Simulation summary

1. nickel thiophosphate (NiPS₃) (C2/m, monoclinic), isolated sheet, N = 2 layers: PBE+D3(BJ) (remark: not the ground state) work function 5.2 eV
2. HfZrSi₂(010) slab (P2₁/c, monoclinic), 13.8 Å thick: GGA-PBE work function 2.7 eV
3. CSi₄(010) slab (C2/m, monoclinic), 7.0 Å thick: GGA-PBE work function 4.5 eV
4. Ni3Bi4 (C2/m), (001) surface, 10.9 Å film: GGA-PBEsol work function 4.1 eV
5. L12 Ag₃In(111) slab, 12.2 Å thick: GGA-PBE work function 4.3 eV
6. B₂CTe (P3m1, trigonal), isolated sheet, N = 2 layers: rev-vdW-DF2 (remark: doubtful) work function 3.3 eV
7. rhombohedral graphite (carbon) (R3̄m, rhombohedral), isolated sheet, N = 2 layers: r2SCAN meta-GGA (remark: doubtful) work function 4.3 eV; vs observed: C (graphene, P63/mmc): work function = 4.6 eV (monolayer)
8. MnFeCo₂(010) slab (Imm2, orthorhombic), 8.0 Å thick: GGA-PBEsol work function 4.8 eV
9. W₃GeSi₅(010) slab (Fmm2, orthorhombic), 6.8 Å thick: r²SCAN+SOC work function 4.3 eV
10. NiCo₂SiGe(112̄0) slab (P6̄m2, hexagonal), 7.6 Å thick: GGA-PBE work function 4.8 eV
11. Pd₂GeSi(100) slab (Pmn2₁, orthorhombic), 3.5 Å thick: GGA-PBE work function 4.7 eV
12. RuNi(101̄0) slab (R3̄m, rhombohedral), 6.0 Å thick: r2SCAN meta-GGA work function 4.8 eV